Computed values

At the r2SCAN level, B20 NiSi (remark: without LO-TO splitting) shows a top zone-centre optical mode of 389 cm⁻¹. When NiSi (Pnma) is measured, the highest zone-centre phonon is 398 cm⁻¹ (film, Raman scattering at room temperature).